First-principles data

SnSiGe (#8) | PBE (remark: without LO-TO splitting) | highest zone-center phonon frequency 377 cm⁻¹
CuPt-ordered In2PAs (R3m), +0.5% uniaxial strain along [0001] | PBEsol (remark: without LO-TO splitting) | highest zone-center phonon frequency 299 cm⁻¹
ordered Hf0.5Ti0.5B2 (#191), ε_[0001] = +3.6%, uniaxial | WC (remark: without LO-TO splitting) | highest zone-center phonon frequency 899 cm⁻¹
WPt (#123), ε_[110] = -4.5%, uniaxial | PBE (remark: without LO-TO splitting) | highest zone-center phonon frequency 164 cm⁻¹
SnTiS2Se2 (#156), +1% (0001) biaxial strain, out-of-plane dimension fixed | rVV10 (remark: without LO-TO splitting) | highest zone-center phonon frequency 312 cm⁻¹
Pb2CGe (#160) | PET-MAD-S 1.6 (machine-learned potential) (remark: without LO-TO splitting) | highest zone-center phonon frequency 450 cm⁻¹
CaBe2CS (#156) | revPBE (remark: without LO-TO splitting) | highest zone-center phonon frequency 830 cm⁻¹
CdIn2SnO6 (#187) | SevenNet-l3i5 (machine-learned potential) (remark: without LO-TO splitting) | highest zone-center phonon frequency 640 cm⁻¹
KMgAs (#129), (100)-plane biaxial strain: -3% | PW91 (remark: without LO-TO splitting) | highest zone-center phonon frequency 312 cm⁻¹
rock-salt strontium monotelluride, (111)-plane biaxial strain: -3.6% | PBEsol (remark: without LO-TO splitting) | highest zone-center phonon frequency 133 cm⁻¹
MnZnTe2 (#187) | MACE-MPA-0 (machine-learned potential) (remark: without LO-TO splitting) | highest zone-center phonon frequency 182 cm⁻¹
Mg4ZrN4 (#215) | TPSS (remark: without LO-TO splitting) | highest zone-center phonon frequency 654 cm⁻¹
Ba3Mg2Hf3Bi10 (#38) | PET-OMat-S (machine-learned potential) (remark: without LO-TO splitting) | highest zone-center phonon frequency 197 cm⁻¹
BAs, sheet | PBEsol (remark: without LO-TO splitting) | highest zone-center phonon frequency 831 cm⁻¹
hcp Ru (P63/mmc), +0.5% biaxial strain in the (0001) plane | PBEsol (remark: without LO-TO splitting) | highest zone-center phonon frequency 268 cm⁻¹
GaAl2P3 (#156) | PBEsol (remark: without LO-TO splitting) | highest zone-center phonon frequency 441 cm⁻¹
ordered In0.5Ga0.5N (#156) | PET-OMat-S+D3(BJ) (machine-learned potential) (remark: without LO-TO splitting) | highest zone-center phonon frequency 641 cm⁻¹
hafnium(IV) sulfide (HfS2), two-dimensional structure, +0.75% in-plane uniaxial strain perpendicular to the shortest lattice vector | PBE (remark: without LO-TO splitting) | highest zone-center phonon frequency 314 cm⁻¹
cubic CsPbCl3 (Pm-3m) | PBE (remark: without LO-TO splitting) | highest zone-center phonon frequency 110 cm⁻¹
L21 YAu2In | r²SCAN (remark: without LO-TO splitting) | highest zone-center phonon frequency 147 cm⁻¹
Ti2Ni2GeSi3 (#6) | LDA (remark: without LO-TO splitting) | highest zone-center phonon frequency 397 cm⁻¹
Ca2TiSnO6 (#123) | LDA (remark: without LO-TO splitting) | highest zone-center phonon frequency 873 cm⁻¹
hexagonal germanium oxide | PBE (remark: without LO-TO splitting) | highest zone-center phonon frequency 882 cm⁻¹ [observed: highest zone-centre phonon 960 cm⁻¹ (Raman)]
ordered WS1.5Se0.5 (#156), pressurized to 3 GPa | PBE+D3(BJ) (remark: without LO-TO splitting) | highest zone-center phonon frequency 439 cm⁻¹
Ba2TiSnO6 (#225), (001)-plane biaxial strain: -0.8% | PBEsol (remark: without LO-TO splitting) | highest zone-center phonon frequency 766 cm⁻¹
PtCo (C2/m) | MACE-MPA-0 (machine-learned potential) (remark: without LO-TO splitting) | highest zone-center phonon frequency 221 cm⁻¹
ordered W0.5Mo0.5 (#65), (100)-plane biaxial strain: +1% | PET-OMat-S (machine-learned potential) (remark: without LO-TO splitting) | highest zone-center phonon frequency 229 cm⁻¹
FeCoNi2 (F-43m) | SevenNet-l3i5 (machine-learned potential) (remark: without LO-TO splitting) | highest zone-center phonon frequency 213 cm⁻¹
La2InGaO6 (#146) | PBEsol (remark: without LO-TO splitting) | highest zone-center phonon frequency 583 cm⁻¹
NiRu2 (I4/mmm) | MACE-MPA-0 (machine-learned potential) (remark: without LO-TO splitting) | highest zone-center phonon frequency 216 cm⁻¹
ordered Zr0.5Ti0.5S2 (#164), (0001)-plane biaxial strain: +3% | PBE+D3(BJ) (remark: without LO-TO splitting) | highest zone-center phonon frequency 343 cm⁻¹
L12 HfIr3 | PBE (remark: without LO-TO splitting) | highest zone-center phonon frequency 171 cm⁻¹